DFT results

When Rh₃Cu (I4/mmm) (in the unit cell of IrRh₃) is calculated with DFT-r2SCAN, the density of states within about 0.2 eV of the Fermi energy is 1.190 states/eV per atom, the Fermi-surface average of vF is 3.161 10⁵ m/s, the direction-averaged Drude plasma frequency is 5.558 eV, the ab-plane unscreened plasma frequency is 6.318 eV, the Drude plasma energy ħω_p along the c axis is 3.582 eV and the ⟨ρλ⟩ (orientational average) is 6.626 10⁻¹⁶ Ω m².

When BaV2O6 (C2/m) is calculated with DFT-PBEsol, the calculated lowest direct bandgap is 2.913 eV.

When ZnTi₂ (P6̄2m) is calculated with DFT-r2SCAN, the ρ0λ along c is 15.19 10⁻¹⁶ Ω m².

When PtPbBiO6 (P312) is calculated with SevenNet-0 (machine-learned potential), the volume is 15.2 Å3/atom.

We ran PBEsol0+SOC on PtS (P4₂/mmc) (-1.5% axial strain along [100] at fixed cross-section) and found that its lowest zone-centre optic mode frequency (negative when imaginary) is 115.9 cm⁻¹.

When InFe₂Nb (Fm3̄m) ((110) plane strained biaxially by +1%) is calculated with revTPSS, the density of states within about 0.2 eV of the Fermi energy is 0.245 states/eV per atom, the Fermi-surface average of vF is 1.396 10⁵ m/s, the E(ε) − E(0) is 3.120 meV atom⁻¹ and the mean in-plane normal stress in the tension-positive convention is 3.896 GPa.

When ZrSn2S3Se3 (P3m1) (-0.5% biaxial strain in the (0001) plane) is calculated with r2SCAN+D3(BJ), the E(ε) − E(0) is 0.581 meV atom⁻¹ and the mean in-plane normal stress in the tension-positive convention is -0.766 GPa.

When CuSiAsSe (R3m) is calculated with DFT-r2SCAN, the lowest zone-centre optic mode frequency (negative when imaginary) is 64.23 cm⁻¹.

We ran DFT (LDA) on Te₄Sb₃AsBr₄ (Cm) (remark: without LO-TO splitting) and found that its highest Γ-point phonon frequency is 201 cm⁻¹.

When Nb₂MoTaTi₂C₆ (C2) ((001) plane strained biaxially by -0.5%) is calculated with PET-MAD-S 1.6 (machine-learned potential), the lowest zone-centre optic mode frequency (negative when imaginary) is 90.37 cm⁻¹.

When AuAgNi₂ (P2/m) is calculated with DFT-r2SCAN, the E_form is 0.24 eV/atom.

When InAlSc₂ (Fm3̄m) is calculated with HISS, the incompressibility is 78 GPa.

When Al₂GaN₃ (P3̄m1) ([0001], [11̄00] shear strain component = +2.4%) is calculated with DFT (LDA), the E(ε) − E(0) is 2.888 meV atom⁻¹ and the shear stress is 4.519 GPa.

We ran DFT (LDA) on SnGaYAl (Pmmm) (remark: doubtful: it includes the strain energy of another functional's geometry) and found that its E_form is -0.50 eV/atom.

We ran DFT-PBEsol on CsBa₂NaCl₆ (R3) (remark: without LO-TO splitting) and found that its highest Γ-point phonon frequency is 218 cm⁻¹.

We ran DFT-r2SCAN on Ga₂AgLiSe₄ (I4̄2m) (remark: without LO-TO splitting) and found that its highest Γ-point phonon frequency is 363 cm⁻¹.

As measured, GaAgSSe (alloy, I-42d) has a band gap of 2.33 eV (nanostructure, UV-vis absorption edge extrapolation). We ran HISS on GaAgSSe (I2₁2₁2₁) and found that its calculated VBM–CBM gap is 2.44 eV.

We ran DFT-PBEsol on In₆As₅N (P31m) ((101̄0) plane strained biaxially by -0.5%) and found that its E(ε) − E(0) is 0.399 meV atom⁻¹ and its mean in-plane normal stress in the tension-positive convention is -0.532 GPa.

When VZrB₄ (P6/mmm) (superlattice with a 2 + 2 repeat) is calculated with DFT-r2SCAN, the electrical resistivity at 300 K is 13.0 μΩ cm.

When PdNiMg₂ (Fm3̄m) is calculated with DFT-r2SCAN, the incompressibility is 102 GPa.

We ran DFT-PBEsol on Al₄AsSbBi₂ (P2/m) and found that its length of lattice vector a is 6.808 angstrom, its b-axis length is 3.895 angstrom, its c lattice constant is 7.283 angstrom, its crystal density is 6.522 g/cm3, its average nearest-neighbor distance is 2.756 angstrom and its conventional unit-cell parameter β is 107.7 deg.

When BaGaAlS4 (P4/nbm) is calculated with DFT-HSE06, the calculated VBM–CBM gap is 3.83 eV.

We ran DFT-r2SCAN on In4AlAs5 (I-4m2) and found that its calculated lowest direct bandgap is 0.480 eV.

We ran DFT-PBEsol on Ga₄InSb₅ (R3m) ((0001) plane strained biaxially by -1.2%) (remark: without LO-TO splitting) and found that its highest Γ-point phonon frequency is 219 cm⁻¹.

We ran DFT-PBEsol on BiYO₃ (R3̄) (under 2 GPa pressure) and found that its volume is 14.9 Å3/atom.

We ran r2SCAN+D3(BJ)-ATM on SnBa₂F₈ (C2/m) and found that its highest zone-center phonon frequency of the computed cell is 597.8 cm⁻¹.

We ran DFT-PBEsol on InTl₃K₂Br₆ (C2) (+1.5% biaxial strain in (001), no Poisson relaxation) and found that its calculated lowest direct bandgap is 2.439 eV.

When SnSr₃BaGe₃ (Pmm2) is calculated with DFT-PBEsol, the incompressibility is 38 GPa.

When Mg₂CaH₆ (P4/mmm) is calculated with DD-RSH-CAM, the calculated VBM–CBM gap is 4.61 eV.

When Ga4PAsSb2 (R3m) (at 4.5 GPa) is calculated with DFT-r2SCAN, the density of states within about 0.2 eV of the Fermi energy is 0.016 states/eV per atom.

When TaMo2N3 (R32) is calculated with r2SCAN+rVV10, the volume is 10.3 Å3/atom.

When Cu₃O (P3̄1m) (under 12 GPa pressure) is calculated with DFT-HSE06, the volume is 10.2 Å3/atom.